Crystal & Space group & System & expt. & Method & Cell volume per atom [Å³ per atom] \\
\hline
CdMnNb2O7 & Ima2 & - & - & PBE+U & 13.3 \\
W6Mo & Fmmm & uniaxial strain ∥ [010]: -0.75% & - & PBEsol & 15.6 \\
AgCuO & Cmme & pressurized to 10 GPa & - & PBE+D3 & 12.8 \\
Nb2S3Se & P3m1 & - & - & rev-vdW-DF2 & 20.1 \\
In4Ga2P3As3 & Cm & - & - & PET-MAD-S 1.6 (machine-learned potential) & 25.1 \\
AuCuSnIn & P3m1 & - & - & PBE & 21.2 \\
TiWCo2 & P4/mmm & - & - & MACE-MPA-0 (machine-learned potential) & 13.0 \\
YGaAl2N4 & P-42m & - & - & PBEsol & 12.4 \\
Pb2HfTiO6 & I4mm & pressurized to 5 GPa & - & optB88-vdW & 13.1 \\
Cs2Tl2BrCl5 & I4mm & - & - & PET-OMAD-S (machine-learned potential) & 34.5 \\
HfSn3S8 & R-3m & - & - & PW91 & 24.6 \\
α-quartz SiO2 & P3221 & +1.5% biaxial strain in the (11-20) plane & unstrained SiO2 (P3221): volume = 12.58 Å³/atom (298 K, diffraction) & PBE+D3(BJ) & 12.7 \\
Ga4InN5 & R-3m & +0.5% biaxial strain parallel to (0001) & - & GFN1-xTB (tight binding) & 11.8 \\
tetragonal perovskite PbVO3 & - & NM calculation & PbVO3 (P4mm): volume = 13.45 Å³/atom (90 K, diffraction) & LDA+U & 11.2 \\
Pb4SeS3 & Pm-3m & -1.2% biaxial strain parallel to (001) & - & PBE & 27.3 \\
Si4GeC3 & P-43m & -1% biaxial strain parallel to (110) & - & SevenNet-0 (machine-learned potential) & 12.6 \\
Pb2GeSn & Pmm2 & - & - & PET-MAD-S 1.6 (machine-learned potential) & 35.1 \\
Na2TlAlCl6 & P4/mmm & - & - & LDA & 28.6 \\
YScB2O6 & R-3 & +2% biaxial strain parallel to (0001) & - & PET-OMat-S (machine-learned potential) & 11.3 \\
spinel Ni3S4 & - & - & volume = 15.10 Å³/atom (diffraction) & PBEsol & 14.4 \\
ZrNbO4 & P4/mmm & uniaxial strain ∥ [001]: +1.6% & - & PBE & 10.9 \\
Ga5AlP2As4 & R3 & pressurized to 4 GPa & - & PBE & 21.8 \\
FeB-type TiSi & - & - & - & PET-OMAD-S (machine-learned potential) & 14.5 \\
Zn2PbSn & Pm & +1% biaxial strain parallel to (001) & - & optB86b-vdW & 22.7 \\